When Sn_Pd in orthorhombic ZrPdSi (Pnma) (1 in 8) is calculated with WC (remark: doubtful: it includes the strain energy of another functional's geometry), the substitution energy is 2.49 eV. When β-silicon nitride is calculated with PBEsol+D3 (remark: doubtful: it includes the strain energy of another functional's geometry), the formation energy is -1.23 eV per atom. As measured, it has a formation enthalpy of -828 kJ/mol (powder, 298.15 K, fluorine combustion calorimetry). We ran LDA on the (100) facet of monoclinic Y2Ni2Cu3 (C2/m) (13.2 Å film) and found that its work function is 3.40 eV. We ran PBEsol on the (110) facet of cubic WMn2Si (Fm-3m) (4.1 Å film) and found that its magnetic moment is 0.49 μB per atom. We ran r2SCAN on the (001) facet of orthorhombic MgLa2 (Cmcm) (8.6 Å film) and found that its mean distance to the nearest neighbour is 3.413 Å and its shortest distance between two atoms is 3.339 Å. When tetragonal BaPd2Ag4 (I4/mmm) is calculated with r2SCAN, the density of states within about 0.4 eV of the Fermi level is 0.311 states/eV per atom. We ran HISS on the (001) facet of tetragonal cadmium sulphide (P42/mnm) (10.4 Å film) and found that its electron affinity is 3.84 eV. In experiments on CdS (P63mc), the electron affinity is 4.5 eV. We ran PET-OMAD-S (machine-learned potential) on tetragonal CuZrP2 (P4/nmm) and found that its lowest optical phonon at the zone centre (negative if imaginary) is 98.76 cm⁻¹. We ran r2SCAN on monoclinic Y2AlN3 (C2/m) and found that its shear modulus (Hill average) is 89.23 GPa, its Young's modulus (Hill average) is 224.3 GPa, its Poisson's ratio (Hill average) is 0.257, its longitudinal speed of sound in a polycrystal is 7.151 km/s, its transverse speed of sound in a polycrystal is 4.092 km/s and its elastic Debye temperature is 578.4 K. When Ir_Nb (site 2 of 2) in hexagonal niobium diselenide (P63/mmc) (1 in 12) is calculated with PET-MAD-S 1.6 (machine-learned potential) (remark: doubtful: it includes the strain energy of another functional's geometry), the substitution energy is 2.54 eV. We ran PBEsol on trigonal BaCa2RuFe2O9 (P3m1) and found that its magnetic moment is 0.63 μB per atom. We ran PBEsol on tetragonal FeCoNiGa (I-4m2) and found that its density of states within about 0.4 eV of the Fermi level is 0.725 states/eV per atom, its spin polarisation near the Fermi level is -44.00 % and its largest spin moment on one atom is 2.684 μB. We ran r2SCAN+SOC on a neutral Pt vacancy (5-fold site) in Ba2Pt3AuGa4 (P-4m2) (30-atom cell, from the pure elements) (remark: doubtful: it includes the strain energy of another functional's geometry) and found that its formation energy is 1.80 eV. We ran rVV10 on a nanosheet of triclinic ZrS2Br2 (P-1) (2 layers) and found that its ionization energy is 6.21 eV. When Cu_i⁰ in rhombohedral PtNi3O6 (R3) (40-atom cell) is calculated with r2SCAN (remark: doubtful), the net spin moment of the cell is 1 μB and the largest spin moment on one atom is 1.643 μB. We ran SCAN+rVV10 on the (010) facet of monoclinic MgCdHgTe3 (Cm) (9.2 Å film) and found that its computed band gap is 1.63 eV. When Cd3MgZn2Se5Te (Cm) is calculated with PET-MAD-S 1.6+D3(BJ) (machine-learned potential), the volume is 26.8 Å³ per atom. We ran r2SCAN0 on monoclinic CdSnO2 (Pm) and found that its computed widest gap near the Fermi level is 1.816 eV and its computed gap between filled and empty levels is 1.816 eV. We ran r2SCAN on trigonal BaSrAg2P2 (P-3m1) and found that its lattice constant a is 4.455 Å and its lattice constant c is 8.621 Å. We ran HSE06 on V_In⁰ in tetragonal magnesium indium selenide (P-42m) (28-atom cell) and found that its computed widest gap near the Fermi level is 1.377 eV, its computed gap between filled and empty levels is 0.000 eV, its net spin moment of the cell is 1 μB and its largest spin moment on one atom is 0.130 μB. We ran RPA@r2SCAN on orthorhombic CuAg (Pmma) and found that its energy of mixing from Ag and Cu in the P63/mmc structure is 78.41 meV/atom. We ran r2SCAN on orthorhombic In3GaP3Sb (Amm2) and found that its lattice constant a is 4.221 Å, its lattice constant b is 8.401 Å and its lattice constant c is 11.94 Å. We ran PBEsol on tetragonal ScHf4Zn5 (P4/mmm) and found that its volume is 17.4 Å³ per atom. When rhombohedral SnGeSeTe (R3m) is calculated with PBEsol, the hole mass (harmonic mean over directions) is 0.207 m_e.